Computed values

DFT (LDA) gives trigonal GeBi4Te7 (space group P-3m1) (+2% biaxial strain in the (0001) plane) (remark: doubtful: the gap is so narrow that the bands may be inverted) a m_h* (harmonic average over directions) of 0.077 mₑ.
DFT-PBE gives hexagonal GaInO3 (space group P6_3/mmc) (on the lattice of ScInO3) a frequency of the lowest Γ-point optical mode (negative values denote imaginary frequencies) of 74.18 cm-1.
WC gives tetragonal LiMg (space group P4/mmm) (on the lattice of LiBi) a D(E) averaged from about 0.2 eV below to about 0.2 eV above E_F of 0.434 states/eV per atom and an average electron speed at the Fermi level of 9.376 10⁵ m/s.
PBE+D3(BJ) predicts that hexagonal AgGaS2 (space group P-6m2) has a heat of formation of -0.15 eV/atom. In experiments on AgGaS2 (I-42d), the formation enthalpy is -302.8 kJ/mol (298 K, EMF).
DFT-PBEsol predicts that TiN has a D(E) averaged from about 0.2 eV below to about 0.2 eV above E_F of 0.423 states/eV per atom and an average electron speed at the Fermi level of 7.056 10⁵ m/s.
DFT (LDA) predicts that a 2D slab of SnSSe (remark: doubtful) has an electron affinity χ of 5.66 eV.
PET-OMat-S (machine-learned potential) predicts that tetragonal Ce2GaSb4As (space group I4mm) has a mean atomic volume of 25.0 Å3/atom.
revTPSS gives a 2D slab of MnBi2S4 an electron affinity χ of 4.61 eV.
DFT (LDA) predicts that Nb2CN (space group P4/nmm) (-2.4% uniaxial strain along [001]) has a D(E) averaged from about 0.2 eV below to about 0.2 eV above E_F of 0.420 states/eV per atom.
DFT-PBEsol predicts that rhombohedral Ti2CN (space group R-3m) (at 7.5 GPa) has a mean atomic volume of 9.3 Å3/atom.
DFT-PBE gives monoclinic Y2HfTiO7 (space group Cm) (remark: doubtful: the k-points may have missed a band edge, or a crossing of bands) a m_e* of 4.20 mₑ.
revTPSS gives monoclinic Pt2Bi3P (space group P2_1) (remark: doubtful: it includes the strain energy of another functional's geometry) a heat of formation of -0.20 eV/atom.
rev-vdW-DF2 predicts that trigonal WTaSeTe3 (space group P3m1) has a mean atomic volume of 24.9 Å3/atom.
MEAM (force field) gives orthorhombic Ni2FeCo (space group Pmm2) a polycrystalline shear modulus in the Voigt-Reuss-Hill approximation of 82.09 GPa, a polycrystalline Young's modulus (Hill) of 217.0 GPa, a ν (Hill average) of 0.322, a longitudinal sound speed in the polycrystalline material of 6.042 km/s, a polycrystalline transverse sound velocity of 3.096 km/s and an elastic-constant Debye temperature T_D of 460.7 K.
LAK gives rhombohedral Zr2CN (space group R-3m) (+3% biaxial strain in the (0001) plane) a computed E_g of 0.00 eV.
DFT (LDA) gives tetragonal Mg4Bi2Se (space group P4/mmm) a heat of formation of -0.26 eV/atom.
DFT-PBE gives tetragonal Sr2AsNbO6 (space group P4/mmm) a D(E) averaged from about 0.2 eV below to about 0.2 eV above E_F of 0.074 states/eV per atom.
MACE-MPA-0 (machine-learned potential) gives orthorhombic Ru3Ni (space group Pmmm) (-1% biaxial strain in the (001) plane) a mean atomic volume of 13.1 Å3/atom.
PET-OMat-S (machine-learned potential) gives monoclinic Ge2BiSbTeSe4 (space group Cm) (-2.4% biaxial strain in the (100) plane) a total energy per atom referenced to zero strain of 7.698 meV per atom and an average in-plane stress (tensile positive) of -1.792 GPa.
MS2 gives PbSnO3 (space group P4mm) a mean atomic volume of 13.6 Å3/atom. Experiment gives PbSnO3 (Fd-3m) a volume of 15.39 Å³/atom (diffraction).
DFT-HSE06 gives monoclinic SrSnO2 (space group P2_1/m) (+2.25% shear strain between [001] and [010]) a computed E_g of 2.61 eV.
GW (G0W0@PBE) gives GaN (-1% uniaxial strain along [0001]) a computed E_g of 3.17 eV. As measured, unstrained GaN (P63mc) has a band gap of 3.39 eV (300 K).
DFT-PBEsol gives tetragonal ScAlSb2 (space group P4/mmm) an incompressibility of 67 GPa.
SevenNet-0 (machine-learned potential) gives HfTi3O8 (space group C222) a heat of formation of -3.20 eV/atom.